Computed values

Calculations on intermetallic MgAl$_3$ in Cmmm, #65 ((001) in-plane biaxial strain of -1.5%) with MEAM (force field) yield a lowest optical-branch frequency at the BZ center (negative for an imaginary mode) of 142.2 1/cm.

With LDA, we obtain for the hafnium tantalum niobium nitride HfTa$_2$Nb$_2$N$_5$ in Amm2, #38 (remark: doubtful: it includes the strain energy of another functional's geometry) an energy measured from that of the I4mm ordering with an unlike-pair fraction of 40% of 7.639 meV/atom.

With GGA-PBE, we obtain for a 2D sheet of vanadium molybdenum sulfide VMo$_2$S$_6$ an electronic density of states near the Fermi level (within about 0.2 eV) of 0.323 states/eV per atom, a degree of spin polarisation around E$_F$ of 47.03 % and a largest single-site spin moment (m$_{max}$) of 0.361 μ_B.

Calculations on the tungsten molybdenum selenide WMo$_3$Se$_8$ in P$\bar{6}$m2, #187 with TASK yield a calculated band gap E$_g$ of 1.17 eV.

Calculations on the gadolinium copper iron antimonide Gd$_2$Cu$_9$Fe$_3$Sb$_7$ in P$\bar{6}$, #174 with PBE+U yield a mean atomic volume of 18.1 Å3/atom.

With GGA-PBE, we obtain for NiCo$_3$SiGe in Pm, #6 (biaxially strained by +4.5% in the (010) plane, cell otherwise fixed) a magnetic moment of 0.33 Bohr magnetons per atom.

Calculations on Pt$_2$GeSi in Pmn2$_1$, #31 (-0.75% uniaxial deformation along [010]) with GGA-PBEsol yield a lattice parameter a of 3.645 Å, a b-axis lattice constant of 5.663 Å, a c of 6.006 Å, a ρ$_{calc}$ of 13.15 g cm⁻³, an average nearest-neighbor distance of 2.454 Å and a min. Ge–1NN distance of 2.490 Å.

With MACE-MPA-0 (machine-learned potential), we obtain for the barium strontium zirconium oxide BaSrZr$_2$O$_6$ in Amm2, #38 (remark: without LO-TO splitting) an ω$_{max}$(Γ) of 748 1/cm.

Calculations on wurtzite MgTe with GGA-PBE yield a lowest optical-branch frequency at the BZ center (negative for an imaginary mode) of 39.49 1/cm, a mean high-frequency relative permittivity of 5.539, a static refractive index n(0) averaged over directions of 2.354 and a n$_e$ − n$_o$ of 0.025.

Calculations on GeTeO$_4$ in Cmmm, #65 (pressure: 5 GPa) with PBE+SOC yield a hole effective mass (harmonic mean over directions) of 0.571 m0.

With LDA, we obtain for Zn$_2$SiGeN$_4$ in Pc, #7 a mean atomic volume of 10.5 Å3/atom.

Calculations on YAg2 in I4/mmm with GGA-PBE yield a lowest optical-branch frequency at the BZ center (negative for an imaginary mode) of 99.10 1/cm.

Calculations on the magnesium cadmium tin oxide MgCdSn$_2$O$_6$ in R3, #146 ((11$\bar{2}$0) in-plane biaxial strain of +0.75%) with GGA-PBE yield an energy difference ΔE with respect to the unstrained lattice of 0.872 meV/atom and a mean in-plane stress (negative in compression) of 1.598 GPa.

Calculations on CrBaSi$_2$O$_7$ in Cmcm, #63 with PBE+U yield a magnetic moment of 0.18 Bohr magnetons per atom.

Calculations on HfNbN2 in P-6m2 with GGA-PBEsol yield an elastic constant C$_{13}$ of 161.1 GPa, an elastic constant C$_{33}$ of 607.5 GPa, an elastic constant C$_{44}$ of 146.9 GPa, a Poisson's ratio (Voigt–Reuss–Hill average) of 0.260, an aggregate compressional wave velocity V$_P$ of 6.870 km/s and a S-wave velocity of the polycrystalline material of 3.912 km/s.

Calculations on Co$_3$Ca$_4$BC$_4$ in C2/m, #12 with GGA-PBE yield an E$_{form}$ of -0.04 eV atom⁻¹.

Calculations on Ba4CoTaO8 in Cmmm with r²SCAN yield a largest single-site spin moment (m$_{max}$) of 3.020 μ_B.

In the lab, Au (Fm-3m) shows a plasma energy of 9 eV (Drude, interband term separate). With GGA-PBE, we obtain for fcc Au an electronic density of states near the Fermi level (within about 0.2 eV) of 0.292 states/eV per atom, an average electron speed at the Fermi level of 13.23 10⁵ m/s, a direction-averaged ω$_p$ of 8.752 eV and a directionally averaged resistivity–mean free path product of 8.642 10⁻¹⁶ Ω m².

Calculations on AlN in Fm-3m (-0.8% biaxial strain in the (111) plane) with r²SCAN yield a lowest optical-branch frequency at the BZ center (negative for an imaginary mode) of 492.1 1/cm.

Calculations on the indium scandium nitride InScN$_2$ in P4/mmm, #123 (lattice parameters set to YScN$_2$ values) with LDA yield a lowest optical-branch frequency at the BZ center (negative for an imaginary mode) of 91.93 1/cm.

In experiments on unstrained In2CdTe4 (I-4), the volume is 34.10 Å³/atom (diffraction). Calculations on defect chalcopyrite In$_2$CdTe$_4$ (+1.6% uniaxial deformation along [001]) with GGA-PBEsol yield a mean atomic volume of 34.6 Å3/atom.

Calculations on α-Mg$_3$Sb$_2$ with GGA-PBE (remark: doubtful: the gap is so narrow that the bands may be crossed or inverted) yield a calculated direct band gap of 1.179 eV.

Calculations on the gallium aluminum nitride GaAl$_2$N$_3$ in P3m1, #156 (+1% uniaxial deformation along [0001]) with GGA-PBEsol yield an ε(0) of 9.1.

With GGA-PBE, we obtain for a 2D sheet of tungsten molybdenum selenide WMoSe$_4$ a calculated direct band gap of 1.453 eV.